laitakarite (Bi4Se3), Rh dopant on a Bi site (6-fold site), 1 out of 16 / PBEsol+DMFT / maximum PM-phase persistent d-shell moment: 0.177 Bohr magnetons / largest instantaneous d-shell magnetic moment: 1.170 Bohr magnetons
Cu1 Fe5 Ni6 (Cmmm) / DFT-PBEsol / bulk modulus K: 208 GPa
Pd6InSb (P-6m2), neutral Pd vacancy (site 1 of 2), 24-atom cell / BLYP / DOS near EF (about ±0.4 eV): 0.436 states/eV per atom
TiW (R3), neutral O interstitial, 32-atom cell / r2SCAN+D3(BJ)-ATM (remark: doubtful: the average over energy may be far from the value at the Fermi level itself, and can even change the other way) / DOS near EF (about ±0.4 eV): 0.921 states/eV per atom
Br1 Eu1 O1 (P4/nmm) / MACE-MPA-0 (machine-learned potential) / mean atomic volume: 23.2 Å^3/atom; vs expt.: volume 20.57 Å³/atom (diffraction)
In1 Ir2 O6 (P-31m) / DFT-r2SCAN / calculated energy gap: 0.00 eV
Au2 Pd1 Sb2 Sn2 (C2/m), (1 1 0) surface, film thickness 11.8 Å / DFT-HSE06 (remark: doubtful: it includes the strain energy of another functional's geometry) / surface formation energy: 0.63 J/m^2
Ag1 Cu1 P1 S4 (I-4), neutral Ag vacancy defect, periodic cell with 35 atoms / DFT-HSE06 / DOS near EF (about ±0.4 eV): 0.480 states/eV per atom